Calculated properties

[SevenNet-l3i5+D3(BJ) (machine-learned potential)] Zr₂SOH₂Br₂ (Pm): atomic volume = 17.7 Å^3/atom
[GGA-PBEsol] Rh2PtNi (P4/mmm), Li substituting for Ni, 1 in 8: N(E) within ~0.4 eV of E_F = 1.401 states/eV per atom, spin polarization near the Fermi level = -16.89 %, cell spin magnetic moment = 11.89 μ_B, largest local magnetic moment (spin contribution) = 0.793 μ_B
[r2SCAN+D3(BJ)] ZrSn₄S₆Se₄ (P3m1), substitutional Te impurity at the S site (site 4 of 6), site fraction 1/18: calculated width of the largest electronic gap close to E_F = 0.867 eV, calculated energy gap between occupied and unoccupied states = 0.867 eV
[HISS] LuPb₂(100) slab (I4/mmm), 11.5 Å thick film: N(E) within ~0.2 eV of E_F = 0.696 states/eV per atom
[vdW-DF2] Ag₂In₂Se₃Te (C2), substitutional Zn impurity at the In site, site fraction 1/8 (remark: doubtful: it includes the strain energy of another functional's geometry): energy of substitution = 0.33 eV
[GGA-PBEsol] Ba₂CaMoO₆ (C2/m): cell parameter a = 10.18 Å, cell length b = 5.875 Å, unit-cell edge length c = 5.928 Å
[rVV10] 1T-niobium disulfide, substitutional Ta impurity at the Nb site, site fraction 1/9: energy of substitution = -0.08 eV
[HSE06+D3] Ag2CdP2S6 (C2/c), sheet, 1 layer: calculated electronic band gap = 3.20 eV; vs experiment: bulk Ag2CdP2S6 (C2/c): band gap = 2.49 eV (298 K, diffuse reflectance)
[MS1] Sr₃Pt₄Ga₇ (P1̄), neutral Ga vacancy (5-fold site), 28-atom supercell: N(E) within ~0.4 eV of E_F = 0.416 states/eV per atom
[DFT-LDA] ReB2-type ruthenium diboride(101̄0) slab, 10.0 Å thick film (remark: doubtful): N(E) within ~0.2 eV of E_F = 0.376 states/eV per atom
[SCAN+rVV10] Hf₅CdSi₄ (P4/m), intermediate pair configuration (remark: doubtful: it includes the strain energy of another functional's geometry): pair binding energy (negative = bound) = -0.151 eV
[PET-OMat-S (machine-learned potential)] CrMn₂Ni (P4/mmm): C44 = 81.92 GPa, isotropic Poisson ratio (VRH) = 0.234, longitudinal sound velocity v_l (polycrystalline) = 4.159 km s⁻¹, polycrystalline transverse sound velocity = 2.451 km s⁻¹, Debye temperature from elastic wave velocities = 351.4 K
[HISS] SrAgCu(100) slab (I4̄m2), 8.5 Å thick film: N(E) within ~0.2 eV of E_F = 0.461 states/eV per atom
[r²SCAN] Rb2Ag2ZrSe2Te2 (C2), Ba substituting for Rb, 1 in 8 (remark: doubtful: the moment doesn't fit the electron count, so bands are partly filled on this k-mesh): cell spin magnetic moment = 0.750 μ_B, largest local magnetic moment (spin contribution) = 0.210 μ_B
[PET-OMAD-S (machine-learned potential)] Ir4PbGe3 (Pm): atomic volume = 16.7 Å^3/atom
[GAM] Mn₂NiO₈, substitutional Fe impurity at the Mn site in a sheet, site fraction 1/6 (remark: doubtful: it includes the strain energy of another functional's geometry): energy of substitution = 2.75 eV
[r²SCAN] CuSbF₆ (copper(I) hexafluoroantimonate) (P3̄1c): unit-cell edge length c = 9.753 Å
[rVV10] Sb2Se2Te (R-3m): calculated energy gap between occupied and unoccupied states = 0.135 eV
[r²SCAN] Li₆CuB₄O₁₀ (P1): largest local magnetic moment (spin contribution) = 0.680 μ_B
[GGA-PBEsol] EuHBr (europium hydride bromide) (P4/nmm), substitutional S impurity at the Br site, site fraction 1/8: cell parameter a = 4.032 Å, unit-cell edge length c = 7.006 Å, avg. dopant–NN distance (9 neighbors) = 2.947 Å, ΔV_atom/V_atom = -1.956 %
[r²SCAN] Ta₃W₂Mo₂(010) slab (P1̄), 17.9 Å thick film: N(E) within ~0.2 eV of E_F = 0.665 states/eV per atom
[HSE12] Y₅CS₅(100) slab (C2/m), 5.7 Å thick film: N(E) within ~0.2 eV of E_F = 0.164 states/eV per atom
[r²SCAN] PdAu2Cu2Zn2, (001) film, about 12 Å thick (on the ordered crystal's own axes), with Ag for the outermost Au: electron work function = 3.86 eV
[r²SCAN] AgInSTe (I212121), Al substituting for In, 1 in 8: energy of substitution = -0.73 eV
[HSE] Pd₃Au(100) slab (I4/mmm), 9.8 Å thick film: N(E) within ~0.2 eV of E_F = 0.785 states/eV per atom
[SevenNet-0 (machine-learned potential)] Rb2PdF3Br (Amm2), (110) surface, 7.2 Å film (remark: doubtful: the cells may differ in a second way, such as a distortion that only some of them made, so their differences needn't come from the stated change): surface energy per unit area = 0.20 J/m2
[GGA-PBEsol] RhPtCuAl (F4̄3m): N(E) within ~0.4 eV of E_F = 0.432 states/eV per atom
[GGA-PBEsol] Sr₂Ni₂GeSi (P4mm): N(E) within ~0.4 eV of E_F = 0.722 states/eV per atom
[r²SCAN] In₃AsS₂(100) slab (Immm), 7.9 Å thick film: average nearest-neighbor distance ⟨d_NN⟩ = 2.644 Å, vertical distance between the film's topmost and bottommost nuclei = 7.913 Å, shortest nearest-neighbor distance = 2.516 Å
[HISS] Mn₅Rh(101̄0) slab (P6̄2m), 11.3 Å thick film (remark: doubtful: it includes the strain energy of another functional's geometry): surface energy per unit area = 2.28 J/m2
[GGA-PBEsol] Sc₃CoIn₂(110) slab (P4/mmm), 4.5 Å thick film: net magnetization = 0.00 μ_B/atom
[r²SCAN] Sc₂InGa₂N₅ (R3̄m), neutral Ga antisite on the In site, 40-atom supercell: mean radial shift ⟨Δr⟩ of the defect's first neighbours (negative if inward) = -0.080 Å, maximum host-atom displacement Δr_max = 0.338 Å